Relaxed structures from a DFT study of Ag on Zr's site in ZrSiO4 (I41/amd)

They can include metastable forms and reference structures, such as a clean host or a free molecule. Learned potentials proposed many of the starting structures, and made any amorphous part.

A periodic cell (AgO64Si16Zr15, net moment 1 μB), relaxed in HSE06 with forces of up to 0.18 eV/Å left:
96
Lattice="6.6226 -6.6226 5.988 6.6226 6.6226 5.988 -6.6226 -6.6226 5.988" pbc="T T T"
O -1.215 -1.657 2.643
O 1.215 -1.657 2.644
Si 0 -1.657 3.717
Zr 3.317 1.654 3.738
O 3.333 -2.87 4.162
O 3.333 -0.444 4.162
O 0 -2.875 4.79
O 0 -0.438 4.789
Zr -0.001 -4.954 5.247
Si 3.348 -1.656 5.247
O -4.527 -4.963 5.647
O 4.526 -4.962 5.646
O 4.527 1.649 5.646
O -2.096 -4.963 5.659
O 2.096 -4.963 5.659
O 2.096 1.649 5.659
O 2.089 -1.657 6.291
O 4.497 -1.657 6.397
Si -3.318 -4.965 6.731
Si 3.318 -4.965 6.731
Zr -0.001 -1.656 6.702
Si 3.318 1.651 6.73
Zr 6.623 4.965 6.724
O 0 -3.735 7.131
O 6.622 -3.655 7.133
Ag 6.624 -1.656 7.071
O 6.622 0.342 7.134
O 0 -6.162 7.168
O 6.622 -6.096 7.156
O 6.622 2.782 7.156
O -3.321 -6.181 7.81
O 3.321 -6.18 7.81
O -3.309 -3.75 7.81
O 3.309 -3.751 7.81
O 3.309 0.437 7.809
O 3.321 2.867 7.809
Zr -3.301 -8.28 8.227
Zr 3.301 -8.28 8.23
Si 0 -4.938 8.226
Si 6.623 -4.9 8.242
Zr 3.249 -1.656 8.214
Si 6.623 1.587 8.243
O -1.217 -8.28 8.623
O 1.216 -8.28 8.622
O -1.203 -1.657 8.64
O 1.203 -1.657 8.64
O 5.379 -1.658 8.804
O 7.867 -1.658 8.805
O -1.226 -4.903 9.284
O 1.226 -4.902 9.283
O 5.407 -4.907 9.311
O 7.838 -4.907 9.312
O 5.406 1.594 9.311
O 7.839 1.594 9.312
Si 0 -8.28 9.729
Zr 3.305 -4.969 9.729
Si 0 -1.657 9.739
Zr 3.305 1.655 9.726
Zr 9.941 1.655 9.724
Si 6.623 -1.657 9.863
O 3.29 -7.065 10.15
O 3.308 -2.869 10.142
O 9.937 -2.869 10.142
O 3.308 -0.444 10.142
O 9.937 -0.444 10.142
O 3.29 -9.493 10.15
O 0 -9.59 10.636
O 0 -6.968 10.635
O -0.001 -2.869 10.816
O -0.001 -0.445 10.817
O 6.623 -2.884 10.877
O 6.623 -0.429 10.877
Zr 0 -11.53 11.179
Si 3.274 -8.279 11.234
Zr 0.001 -5.029 11.181
Zr 6.622 -4.982 11.238
Si 3.307 -1.657 11.224
Si 9.938 -1.657 11.224
O 2.095 -4.974 11.635
O 4.527 -4.973 11.648
O 4.533 -8.28 12.279
O 2.09 -1.656 12.297
O 4.524 -1.656 12.297
O 8.722 -1.656 12.298
O 11.155 -1.656 12.297
O 2.125 -8.279 12.384
Si 3.305 -4.971 12.719
Zr 6.622 -1.657 12.784
O 6.623 -6.202 13.12
O 6.623 -3.774 13.156
O 3.313 -6.186 13.797
O 3.301 -3.755 13.798
Zr 3.374 -8.279 14.201
Si 6.622 -4.998 14.214
O 5.396 -5.033 15.271
O 7.849 -5.033 15.271

A periodic cell (AgO64Si16Zr15, charge -1, net moment 2 μB), relaxed in HSE06 with forces of up to 0.14 eV/Å left:
96
Lattice="6.6226 -6.6226 5.988 6.6226 6.6226 5.988 -6.6226 -6.6226 5.988" pbc="T T T"
O -1.222 -1.657 2.661
O 1.222 -1.657 2.662
Si 0 -1.657 3.725
Zr 3.318 1.656 3.739
O 3.317 -2.87 4.158
O 3.317 -0.443 4.157
O 0 -2.874 4.8
O 0 -0.439 4.799
Zr -0.001 -4.955 5.245
Si 3.321 -1.657 5.244
O -4.519 -4.977 5.647
O 4.518 -4.977 5.646
O 4.519 1.663 5.646
O -2.092 -4.965 5.663
O 2.092 -4.965 5.661
O 2.092 1.651 5.661
O 2.064 -1.657 6.287
O 4.465 -1.657 6.374
Si -3.314 -4.969 6.732
Si 3.314 -4.968 6.731
Zr -0.001 -1.656 6.718
Si 3.314 1.655 6.731
Zr 6.623 4.965 6.719
O 6.622 -3.781 7.13
O 0 -3.743 7.139
Ag 6.623 -1.656 7.059
O 6.622 0.468 7.131
O 0 -6.169 7.168
O 6.622 -6.197 7.176
O 6.622 2.883 7.176
O -3.317 -6.185 7.808
O 3.316 -6.184 7.808
O -3.309 -3.757 7.811
O 3.308 -3.757 7.811
O 3.309 0.444 7.81
O 3.315 2.871 7.807
Zr -3.303 -8.28 8.227
Zr 3.303 -8.28 8.231
Si 6.623 -4.97 8.233
Si 0 -4.948 8.232
Zr 3.279 -1.656 8.201
Si 6.623 1.657 8.234
O -1.218 -8.279 8.626
O 1.218 -8.279 8.626
O -1.21 -1.657 8.643
O 1.21 -1.657 8.642
O 5.367 -1.657 8.795
O 7.879 -1.657 8.795
O 5.408 -4.955 9.316
O 7.836 -4.955 9.317
O -1.23 -4.916 9.284
O 1.23 -4.915 9.284
O 5.407 1.643 9.317
O 7.837 1.642 9.317
Si 0 -8.28 9.735
Zr 3.304 -4.967 9.729
Si 0 -1.657 9.734
Zr 3.304 1.653 9.727
Zr 9.941 1.653 9.724
Si 6.623 -1.657 9.825
O 3.306 -9.494 10.146
O 3.306 -7.064 10.146
O 3.307 -2.873 10.145
O 9.939 -2.873 10.145
O 3.307 -0.44 10.145
O 9.939 -0.44 10.146
O 0 -9.594 10.638
O 0 -6.966 10.639
O -0.001 -2.875 10.804
O -0.001 -0.44 10.805
O 6.623 -2.883 10.861
O 6.623 -0.431 10.861
Zr 0 -11.53 11.212
Si 3.301 -8.279 11.231
Zr 0.001 -5.029 11.215
Zr 6.622 -4.981 11.236
Si 3.309 -1.657 11.219
Si 9.936 -1.657 11.219
O 2.103 -4.959 11.635
O 4.531 -4.971 11.65
O 4.558 -8.279 12.274
O 2.098 -1.656 12.298
O 4.528 -1.656 12.293
O 8.718 -1.656 12.293
O 11.146 -1.656 12.3
O 2.158 -8.28 12.361
Si 3.308 -4.967 12.719
Zr 6.622 -1.657 12.773
O 6.623 -6.194 13.127
O 6.623 -3.766 13.157
O 3.313 -6.18 13.798
O 3.306 -3.751 13.795
Zr 3.344 -8.279 14.187
Si 6.622 -4.988 14.22
O 5.393 -5.021 15.272
O 7.853 -5.021 15.272

A periodic cell (AgO64Si16Zr15, charge -2, net moment 1 μB), relaxed in HSE06:
96
Lattice="6.6226 -6.6226 5.988 6.6226 6.6226 5.988 -6.6226 -6.6226 5.988" pbc="T T T"
O -1.224 -1.656 2.679
O 1.224 -1.656 2.68
Si 0 -1.657 3.742
Zr 3.318 1.661 3.741
O 3.328 -2.87 4.162
O 3.328 -0.443 4.162
O 0 -2.881 4.804
O 0 -0.432 4.804
Zr 0 -4.975 5.239
Si 3.316 -1.656 5.253
O -4.519 -4.97 5.651
O -2.094 -4.963 5.664
O 2.095 -4.963 5.664
O 4.519 -4.97 5.652
O 2.095 1.649 5.664
O 4.519 1.657 5.651
O 2.06 -1.657 6.282
O 4.466 -1.657 6.381
Si -3.315 -4.965 6.736
Si 3.315 -4.964 6.736
Zr 0 -1.657 6.739
Ag 6.623 -1.656 6.736
Si 3.315 1.651 6.736
Zr 6.623 4.966 6.733
O 6.623 -3.813 7.09
O 0.001 -3.75 7.138
O 6.623 0.5 7.091
O 0 -6.172 7.17
O 6.623 -6.22 7.189
O 6.623 2.907 7.19
O -3.316 -6.185 7.807
O 3.317 -6.185 7.807
O -3.309 -3.76 7.82
O 3.31 -3.76 7.82
O 3.309 0.447 7.82
O 3.317 2.872 7.807
Zr -3.304 -8.279 8.231
Zr 3.304 -8.279 8.232
Si 6.623 -4.963 8.219
Si 0 -4.949 8.233
Zr 3.356 -1.656 8.241
Si 6.623 1.65 8.219
O -1.222 -8.28 8.596
O 1.223 -8.279 8.596
O -1.215 -1.657 8.649
O 1.216 -1.657 8.649
O 5.298 -1.657 8.879
O 7.948 -1.657 8.879
O 5.409 -4.951 9.309
O 7.837 -4.951 9.31
O -1.232 -4.912 9.282
O 1.232 -4.912 9.282
O 5.409 1.639 9.309
O 7.837 1.639 9.31
Si 0 -8.279 9.69
Zr 3.305 -4.961 9.731
Si 0 -1.657 9.73
Zr 3.305 1.648 9.73
Zr 9.941 1.648 9.729
Si 6.623 -1.657 9.769
O 3.295 -9.493 10.15
O 3.296 -7.065 10.15
O 3.256 -2.889 10.178
O 9.99 -2.888 10.178
O 3.256 -0.425 10.178
O 9.99 -0.425 10.178
O 0 -9.604 10.581
O 0 -6.955 10.58
O 0 -2.872 10.811
O 0 -0.441 10.811
O 6.623 -2.879 10.863
O 6.623 -0.434 10.863
Zr 0 -11.546 11.218
Si 3.307 -8.279 11.241
Zr 0.001 -5.013 11.219
Zr 6.623 -4.961 11.228
Si 3.293 -1.656 11.226
Si 9.953 -1.656 11.227
O 2.104 -4.966 11.64
O 4.529 -4.973 11.653
O 4.563 -8.279 12.27
O 2.093 -1.656 12.322
O 4.516 -1.656 12.29
O 8.73 -1.656 12.29
O 11.152 -1.656 12.322
O 2.157 -8.279 12.369
Si 3.308 -4.971 12.724
Zr 6.623 -1.657 12.724
O 6.623 -6.186 13.126
O 6.623 -3.764 13.158
O 3.314 -6.176 13.808
O 3.306 -3.751 13.795
Zr 3.267 -8.279 14.229
Si 6.623 -4.986 14.221
O 5.391 -5.023 15.27
O 7.855 -5.023 15.27

A periodic cell (AgO64Si16Zr15, charge -3), relaxed in HSE06:
96
Lattice="6.6226 -6.6226 5.988 6.6226 6.6226 5.988 -6.6226 -6.6226 5.988" pbc="T T T"
O -1.231 -1.656 2.688
O 1.231 -1.656 2.689
Si 0 -1.657 3.742
Zr 3.32 1.663 3.742
O 3.297 -2.872 4.147
O 3.298 -0.441 4.147
O 0.001 -2.888 4.795
O 0 -0.426 4.795
Zr 0 -4.969 5.243
Si 3.25 -1.656 5.237
O -4.513 -4.973 5.648
O 4.513 -4.972 5.648
O 4.514 1.659 5.648
O -2.091 -4.961 5.671
O 2.092 -4.962 5.671
O 2.092 1.648 5.671
O 1.984 -1.657 6.247
O 4.36 -1.656 6.368
Si -3.315 -4.965 6.736
Si 3.315 -4.965 6.736
Zr 0 -1.657 6.75
Ag 6.623 -1.656 6.736
Si 3.315 1.651 6.736
Zr 6.623 4.966 6.722
O 6.624 -3.919 7.103
O 0.001 -3.759 7.142
O 6.623 0.607 7.103
O 6.622 -6.295 7.224
O 0.001 -6.177 7.174
O 6.623 2.983 7.225
O -3.317 -6.188 7.801
O 3.318 -6.187 7.801
O -3.307 -3.766 7.824
O 3.307 -3.766 7.824
O 3.307 0.453 7.823
O 3.318 2.874 7.8
Zr -3.31 -8.28 8.226
Zr 3.311 -8.28 8.228
Si 0 -4.955 8.24
Si 6.623 -5.029 8.235
Zr 3.373 -1.656 8.213
Si 6.623 1.716 8.236
O -1.225 -8.279 8.599
O 1.225 -8.28 8.599
O -1.221 -1.657 8.655
O 1.221 -1.657 8.655
O 5.275 -1.657 8.911
O 7.971 -1.657 8.912
O 5.408 -4.981 9.324
O 7.838 -4.982 9.324
O -1.239 -4.913 9.277
O 1.24 -4.913 9.277
O 5.407 1.669 9.324
O 7.839 1.669 9.324
Si 0 -8.279 9.699
Zr 3.304 -4.96 9.732
Si 0 -1.657 9.73
Zr 3.304 1.647 9.73
Zr 9.943 1.647 9.728
Si 6.623 -1.656 9.76
O 3.325 -9.495 10.136
O 3.325 -7.063 10.135
O 3.257 -2.896 10.183
O 9.989 -2.896 10.183
O 3.258 -0.417 10.183
O 9.989 -0.417 10.183
O 0 -9.627 10.549
O 0 -6.931 10.548
O 0 -2.878 10.805
O 0 -0.436 10.805
O 6.623 -2.882 10.86
O 6.623 -0.431 10.86
Zr 0.001 -11.529 11.247
Si 3.373 -8.279 11.224
Zr 0.001 -5.029 11.248
Zr 6.623 -4.967 11.233
Si 3.299 -1.657 11.22
Si 9.947 -1.656 11.22
O 2.11 -4.964 11.636
O 4.532 -4.975 11.659
O 4.639 -8.279 12.235
O 2.101 -1.656 12.317
O 4.521 -1.656 12.286
O 8.725 -1.656 12.286
O 11.144 -1.656 12.318
O 2.263 -8.279 12.356
Si 3.308 -4.971 12.724
Zr 6.623 -1.657 12.723
O 6.623 -6.178 13.13
O 6.623 -3.758 13.162
O 3.316 -6.17 13.811
O 3.305 -3.748 13.789
Zr 3.25 -8.279 14.2
Si 6.623 -4.98 14.228
O 5.383 -5.022 15.264
O 7.862 -5.022 15.264

A periodic cell (AgO64Si16Zr15, charge -1), relaxed in HSE06 with forces of up to 0.16 eV/Å left:
96
Lattice="6.6226 -6.6226 5.988 6.6226 6.6226 5.988 -6.6226 -6.6226 5.988" pbc="T T T"
O -1.214 -1.657 2.653
O 1.213 -1.656 2.653
Si -0.001 -1.656 3.73
Zr 3.319 1.659 3.739
O 3.329 -2.869 4.161
O 3.329 -0.444 4.161
O 0 -2.882 4.79
O -0.001 -0.429 4.789
Zr -0.001 -4.976 5.243
Si 3.332 -1.656 5.252
O -4.527 -4.951 5.651
O -2.097 -4.963 5.658
O 2.097 -4.963 5.657
O 4.527 -4.951 5.651
O 2.097 1.649 5.657
O 4.527 1.637 5.651
O 2.077 -1.656 6.288
O 4.487 -1.657 6.393
Si -3.317 -4.96 6.732
Si 3.316 -4.96 6.732
Zr -0.001 -1.657 6.727
Si 3.317 1.647 6.732
Zr 6.623 4.965 6.734
Ag 6.625 -1.656 6.951
O 0 -3.742 7.131
O 6.623 -3.655 7.089
O 6.623 0.343 7.09
O 0.001 -6.166 7.167
O 6.622 -6.094 7.16
O 6.622 2.782 7.159
O -3.323 -6.18 7.807
O 3.322 -6.18 7.807
O -3.305 -3.754 7.818
O 3.304 -3.754 7.818
O 3.305 0.441 7.817
O 3.321 2.867 7.807
Zr -3.3 -8.28 8.23
Zr 3.299 -8.28 8.233
Si 0 -4.942 8.224
Si 6.623 -4.874 8.224
Zr 3.319 -1.656 8.246
Si 6.623 1.562 8.224
O -1.221 -8.278 8.604
O 1.22 -8.279 8.603
O -1.209 -1.657 8.65
O 1.21 -1.657 8.65
O 5.322 -1.658 8.863
O 7.93 -1.658 8.871
O -1.226 -4.907 9.282
O 1.226 -4.906 9.282
O 5.407 -4.89 9.299
O 7.838 -4.89 9.3
O 5.407 1.579 9.3
O 7.838 1.578 9.3
Si 0 -8.28 9.701
Zr 3.303 -4.963 9.729
Si 0 -1.657 9.739
Zr 3.304 1.65 9.728
Zr 9.942 1.65 9.725
Si 6.624 -1.657 9.809
O 3.292 -9.493 10.15
O 3.292 -7.066 10.15
O 3.26 -2.884 10.172
O 9.989 -2.884 10.174
O 3.261 -0.43 10.172
O 9.988 -0.429 10.174
O 0 -9.597 10.599
O 0 -6.966 10.602
O -0.001 -2.871 10.823
O 0 -0.444 10.825
O 6.621 -2.877 10.883
O 6.621 -0.436 10.882
Zr 0 -11.532 11.178
Si 3.288 -8.279 11.24
Zr 0 -5.03 11.18
Zr 6.622 -4.96 11.233
Si 3.29 -1.657 11.23
Si 9.955 -1.657 11.231
O 2.095 -4.984 11.64
O 4.526 -4.974 11.646
O 4.542 -8.279 12.277
O 2.083 -1.656 12.317
O 4.511 -1.657 12.297
O 8.734 -1.656 12.297
O 11.161 -1.656 12.319
O 2.133 -8.28 12.381
Si 3.306 -4.976 12.721
Zr 6.622 -1.657 12.746
O 6.623 -6.194 13.118
O 6.623 -3.769 13.158
O 3.317 -6.182 13.806
O 3.302 -3.756 13.795
Zr 3.304 -8.279 14.235
Si 6.622 -4.995 14.213
O 5.396 -5.032 15.27
O 7.85 -5.032 15.27

A periodic cell (AgO64Si16Zr15, charge +1), relaxed in DD-RSH-CAM with forces of up to 0.13 eV/Å left:
96
Lattice="6.6226 -6.6226 5.988 6.6226 6.6226 5.988 -6.6226 -6.6226 5.988" pbc="T T T"
O -1.199 -1.656 2.688
O 1.199 -1.656 2.687
Zr 3.306 1.667 3.745
Si 0 -1.656 3.777
O 3.353 -2.867 4.144
O 3.354 -0.446 4.145
O 0 -2.864 4.848
O 0.001 -0.448 4.848
Si 3.357 -1.657 5.204
Zr 0 -4.982 5.251
O -4.53 -4.957 5.667
O -2.11 -4.955 5.66
O 2.11 -4.955 5.661
O 4.53 -4.958 5.666
O 2.11 1.642 5.661
O 4.53 1.644 5.667
O 2.209 -1.656 6.326
O 4.623 -1.659 6.287
Ag 6.623 -1.659 6.293
Si -3.317 -4.958 6.742
Si 3.317 -4.958 6.742
Si 3.317 1.645 6.742
Zr 0.001 -1.657 6.765
Zr 6.622 4.966 6.791
O 6.622 -3.721 7.08
O 6.625 0.41 7.08
O 0 -6.183 7.164
O 6.624 -6.124 7.176
O 0 -3.757 7.174
O 6.623 2.813 7.176
O -3.32 -6.173 7.812
O 3.321 -6.173 7.812
O -3.317 -3.756 7.826
O 3.32 -3.756 7.826
O 3.318 0.443 7.827
O 3.32 2.86 7.812
Zr -3.343 -8.279 8.211
Zr 3.343 -8.279 8.21
Si 0.001 -4.973 8.235
Si 6.624 -4.885 8.24
Si 6.622 1.573 8.24
Zr 3.373 -1.657 8.301
O -1.228 -8.281 8.599
O 1.229 -8.277 8.6
O -1.203 -1.656 8.647
O 1.204 -1.657 8.648
O 5.317 -1.655 8.822
O 7.93 -1.658 8.823
O -1.196 -4.993 9.329
O 1.198 -4.992 9.329
O 5.417 -4.92 9.313
O 7.83 -4.918 9.312
O 5.416 1.606 9.312
O 7.828 1.608 9.313
Si 0 -8.278 9.574
Zr 3.317 -4.955 9.732
Si 0 -1.657 9.721
Si 6.623 -1.657 9.725
Zr 3.318 1.642 9.732
Zr 9.928 1.642 9.733
O 3.27 -9.489 10.132
O 3.269 -7.069 10.133
O 3.24 -2.874 10.182
O 10.009 -2.874 10.183
O 3.238 -0.439 10.182
O 10.007 -0.44 10.182
O 0.003 -9.47 10.716
O -0.005 -7.089 10.717
O 6.62 -2.862 10.837
O 0 -2.849 10.825
O 0 -0.465 10.825
O 6.624 -0.45 10.837
Zr 0 -11.698 11.235
Si 3.267 -8.279 11.192
Zr 6.624 -4.953 11.238
Zr 0 -4.862 11.235
Si 3.276 -1.656 11.24
Si 9.97 -1.657 11.241
O 4.514 -4.982 11.649
O 2.094 -4.978 11.654
O 1.999 -8.281 12.275
O 4.413 -8.279 12.315
O 2.072 -1.657 12.33
O 4.491 -1.656 12.3
O 8.755 -1.657 12.3
O 11.173 -1.656 12.33
Zr 6.623 -1.656 12.637
Si 3.306 -4.978 12.73
O 6.623 -6.179 13.162
O 6.624 -3.753 13.152
O 3.302 -6.179 13.815
O 3.303 -3.763 13.8
Si 6.623 -4.962 14.223
Zr 3.25 -8.28 14.29
O 5.426 -4.944 15.317
O 7.82 -4.943 15.318

A periodic cell (AgO64Si16Zr15, net moment 1 μB), relaxed in DD-RSH-CAM:
96
Lattice="6.6226 -6.6226 5.988 6.6226 6.6226 5.988 -6.6226 -6.6226 5.988" pbc="T T T"
O -1.205 -1.657 2.637
O 1.205 -1.657 2.637
Si 0 -1.657 3.713
Zr 3.32 1.653 3.738
O 3.322 -2.861 4.161
O 3.322 -0.452 4.161
O 0 -2.869 4.783
O 0 -0.445 4.783
Si 3.327 -1.657 5.247
Zr -0.001 -4.946 5.253
O -4.516 -4.961 5.648
O 4.516 -4.961 5.648
O 4.516 1.648 5.648
O -2.101 -4.966 5.658
O 2.1 -4.966 5.658
O 2.1 1.653 5.658
O 2.068 -1.657 6.282
O 4.452 -1.657 6.403
Si -3.314 -4.966 6.73
Si 3.313 -4.966 6.73
Zr 0 -1.657 6.703
Si 3.314 1.652 6.73
Zr 6.623 4.966 6.715
Ag 6.623 -1.657 7.025
O 0 -3.741 7.135
O 6.622 -3.662 7.138
O 6.623 0.348 7.139
O 0 -6.154 7.173
O 6.622 -6.087 7.151
O 6.623 2.773 7.151
O -3.321 -6.174 7.808
O 3.32 -6.174 7.809
O -3.299 -3.76 7.809
O 3.298 -3.761 7.809
O 3.298 0.447 7.809
O 3.32 2.861 7.808
Zr -3.304 -8.279 8.227
Zr 3.303 -8.28 8.227
Si 0 -4.938 8.229
Si 6.623 -4.898 8.239
Zr 3.226 -1.656 8.195
Si 6.623 1.585 8.239
O -1.209 -8.28 8.624
O 1.209 -8.28 8.624
O -1.195 -1.657 8.646
O 1.195 -1.657 8.646
O 5.385 -1.658 8.829
O 7.861 -1.658 8.831
O -1.217 -4.905 9.288
O 1.217 -4.905 9.288
O 5.414 -4.906 9.31
O 7.831 -4.905 9.31
O 5.414 1.592 9.31
O 7.831 1.592 9.31
Si 0 -8.279 9.729
Zr 3.302 -4.969 9.727
Si 0 -1.657 9.745
Zr 3.303 1.656 9.726
Zr 9.942 1.656 9.726
Si 6.622 -1.657 9.888
O 3.3 -9.484 10.149
O 3.3 -7.075 10.149
O 3.317 -2.86 10.138
O 9.929 -2.86 10.138
O 3.317 -0.453 10.138
O 9.929 -0.453 10.138
O 0 -9.581 10.635
O 0 -6.978 10.634
O 0 -2.864 10.816
O 0 -0.45 10.816
O 6.622 -2.88 10.887
O 6.622 -0.434 10.887
Zr 0 -11.527 11.185
Si 3.295 -8.279 11.235
Zr 0 -5.032 11.185
Zr 6.623 -4.989 11.241
Si 3.309 -1.657 11.221
Si 9.936 -1.657 11.221
O 2.107 -4.975 11.636
O 4.522 -4.97 11.646
O 4.554 -8.279 12.27
O 2.098 -1.657 12.291
O 4.516 -1.657 12.297
O 8.729 -1.656 12.297
O 11.147 -1.656 12.292
O 2.17 -8.279 12.391
Si 3.309 -4.971 12.718
Zr 6.623 -1.657 12.798
O 6.623 -6.195 13.123
O 6.623 -3.782 13.161
O 3.324 -6.176 13.797
O 3.302 -3.762 13.796
Zr 3.396 -8.28 14.183
Si 6.623 -4.998 14.217
O 5.405 -5.031 15.276
O 7.84 -5.031 15.276

A periodic cell (AgO64Si16Zr15, charge -1, net moment 2 μB), relaxed in DD-RSH-CAM:
96
Lattice="6.6226 -6.6226 5.988 6.6226 6.6226 5.988 -6.6226 -6.6226 5.988" pbc="T T T"
O -1.213 -1.658 2.659
O 1.213 -1.657 2.658
Si 0 -1.657 3.724
Zr 3.318 1.657 3.738
O 3.31 -2.864 4.156
O 3.31 -0.449 4.156
O 0 -2.868 4.796
O 0 -0.446 4.796
Zr 0.001 -4.954 5.248
Si 3.306 -1.657 5.241
O -4.511 -4.973 5.648
O 4.511 -4.974 5.649
O 4.511 1.66 5.649
O -2.099 -4.967 5.662
O 2.098 -4.967 5.663
O 2.099 1.653 5.663
O 2.054 -1.656 6.282
O 4.429 -1.656 6.376
Si -3.312 -4.969 6.731
Si 3.312 -4.969 6.731
Zr 0.001 -1.656 6.719
Si 3.312 1.655 6.732
Zr 6.622 4.967 6.717
O 6.623 -3.785 7.138
O 0 -3.749 7.143
Ag 6.622 -1.657 7.057
O 6.622 0.472 7.138
O 0 -6.163 7.171
O 6.623 -6.187 7.177
O 6.623 2.873 7.176
O -3.316 -6.178 7.806
O 3.316 -6.178 7.806
O -3.302 -3.766 7.81
O 3.301 -3.765 7.81
O 3.302 0.452 7.811
O 3.316 2.864 7.806
Zr -3.309 -8.279 8.229
Zr 3.308 -8.279 8.228
Si 6.623 -4.97 8.236
Si 0 -4.949 8.234
Zr 3.272 -1.658 8.191
Si 6.622 1.656 8.235
O -1.212 -8.279 8.625
O 1.212 -8.279 8.626
O -1.204 -1.657 8.645
O 1.203 -1.657 8.646
O 5.38 -1.657 8.795
O 7.865 -1.657 8.795
O 5.415 -4.957 9.318
O 7.831 -4.957 9.317
O -1.222 -4.92 9.285
O 1.222 -4.92 9.286
O 5.415 1.644 9.318
O 7.83 1.644 9.317
Si 0 -8.279 9.732
Zr 3.306 -4.966 9.724
Si 0 -1.657 9.736
Zr 3.304 1.653 9.727
Zr 9.94 1.653 9.728
Si 6.623 -1.657 9.833
O 3.313 -9.486 10.144
O 3.313 -7.072 10.145
O 3.309 -2.866 10.145
O 9.936 -2.866 10.145
O 3.309 -0.448 10.144
O 9.936 -0.447 10.144
O 0 -9.585 10.636
O 0 -6.975 10.636
O 0 -2.867 10.804
O 0 -0.447 10.803
O 6.622 -2.874 10.865
O 6.622 -0.44 10.864
Zr 0 -11.523 11.216
Si 3.317 -8.279 11.229
Zr -0.001 -5.035 11.214
Zr 6.622 -4.984 11.235
Si 3.311 -1.657 11.218
Si 9.934 -1.657 11.218
O 2.112 -4.963 11.636
O 4.523 -4.97 11.65
O 4.569 -8.279 12.27
O 2.106 -1.657 12.296
O 4.519 -1.657 12.294
O 8.726 -1.657 12.293
O 11.14 -1.657 12.295
O 2.194 -8.279 12.365
Si 3.31 -4.968 12.719
Zr 6.623 -1.656 12.779
O 6.623 -6.186 13.13
O 6.623 -3.773 13.158
O 3.32 -6.17 13.799
O 3.306 -3.759 13.794
Zr 3.35 -8.28 14.18
Si 6.623 -4.987 14.222
O 5.4 -5.016 15.274
O 7.844 -5.016 15.274

A periodic cell (AgO64Si16Zr15, charge -2, net moment 1 μB), relaxed in DD-RSH-CAM:
96
Lattice="6.6226 -6.6226 5.988 6.6226 6.6226 5.988 -6.6226 -6.6226 5.988" pbc="T T T"
O -1.216 -1.656 2.679
O 1.217 -1.656 2.68
Si 0 -1.657 3.742
Zr 3.319 1.662 3.742
O 3.322 -2.863 4.162
O 3.322 -0.45 4.161
O 0 -2.873 4.804
O 0 -0.44 4.804
Zr 0 -4.973 5.24
Si 3.305 -1.656 5.252
O -4.511 -4.969 5.652
O -2.101 -4.964 5.665
O 2.102 -4.964 5.664
O 4.511 -4.969 5.652
O 2.101 1.651 5.664
O 4.511 1.656 5.652
O 2.058 -1.657 6.282
O 4.45 -1.657 6.375
Si -3.314 -4.966 6.736
Si 3.314 -4.965 6.736
Zr -0.001 -1.656 6.741
Ag 6.623 -1.656 6.736
Si 3.314 1.652 6.735
Zr 6.623 4.966 6.731
O 0.001 -3.757 7.14
O 6.623 -3.829 7.096
O 6.623 0.516 7.097
O 0.001 -6.164 7.17
O 6.623 -6.221 7.189
O 6.623 2.908 7.19
O -3.315 -6.178 7.807
O 3.315 -6.178 7.807
O -3.31 -3.768 7.82
O 3.31 -3.769 7.82
O 3.31 0.455 7.819
O 3.315 2.865 7.806
Zr -3.306 -8.28 8.229
Zr 3.306 -8.28 8.232
Si 0 -4.95 8.234
Si 6.623 -4.974 8.219
Zr 3.362 -1.656 8.239
Si 6.623 1.661 8.22
O -1.215 -8.279 8.592
O 1.216 -8.279 8.592
O -1.209 -1.657 8.651
O 1.209 -1.657 8.651
O 5.31 -1.657 8.878
O 7.936 -1.657 8.879
O 5.416 -4.957 9.31
O 7.829 -4.957 9.31
O -1.224 -4.919 9.283
O 1.225 -4.919 9.283
O 5.416 1.645 9.31
O 7.83 1.645 9.31
Si 0 -8.279 9.684
Zr 3.304 -4.96 9.732
Si 0 -1.657 9.73
Zr 3.304 1.647 9.73
Zr 9.942 1.647 9.728
Si 6.623 -1.656 9.776
O 3.301 -7.072 10.149
O 3.301 -9.486 10.15
O 3.263 -2.881 10.176
O 9.983 -2.881 10.176
O 3.263 -0.432 10.177
O 9.983 -0.432 10.177
O 0 -9.592 10.582
O 0 -6.966 10.581
O 0 -2.866 10.809
O 0 -0.448 10.809
O 6.623 -2.872 10.867
O 6.623 -0.441 10.868
Zr 0.001 -11.54 11.22
Si 3.318 -8.279 11.24
Zr 0.001 -5.019 11.222
Zr 6.622 -4.963 11.231
Si 3.294 -1.657 11.226
Si 9.952 -1.657 11.226
O 2.112 -4.967 11.641
O 4.522 -4.972 11.653
O 4.565 -8.279 12.27
O 2.1 -1.656 12.319
O 4.508 -1.656 12.29
O 8.738 -1.656 12.29
O 11.145 -1.656 12.32
O 2.173 -8.279 12.363
Si 3.309 -4.97 12.724
Zr 6.622 -1.657 12.724
O 6.623 -6.179 13.129
O 6.623 -3.772 13.158
O 3.312 -6.168 13.807
O 3.307 -3.757 13.795
Zr 3.261 -8.279 14.226
Si 6.623 -4.986 14.222
O 5.399 -5.016 15.271
O 7.847 -5.017 15.271
